{"compound": "alpha-cadmium diphosphide", "system": "copper replacing phosphorus (Cu_P) (site 1 of 2), 1 in every 16 substituted", "experiment": "undoped CdP2 (P43212): band gap = 2.06 eV (single crystal, 300 K)", "method": "revM11", "theoretical widest gap near the Fermi level [eV]": 5.789, "theoretical gap between filled and empty levels [eV]": 5.789}
{"compound": "CsRb₂Ag₃As₂", "space_group": "R3̄m", "method": "HSE06 hybrid DFT", "theoretical widest gap near the Fermi level [eV]": 1.883, "theoretical gap between filled and empty levels [eV]": 1.883}
{"compound": "CdAlSbSe", "space_group": "R3m", "system": "Ga substituting for Al, 6.25% Ga", "method": "DFT (PBEsol)", "theoretical widest gap near the Fermi level [eV]": 0.384, "theoretical gap between filled and empty levels [eV]": 0.384}
{"compound": "SrPtPoO6", "space_group": "P312", "system": "neutral Po interstitial, 27-atom cell", "method": "HSE06 hybrid DFT", "theoretical widest gap near the Fermi level [eV]": 1.310, "theoretical gap between filled and empty levels [eV]": 1.310}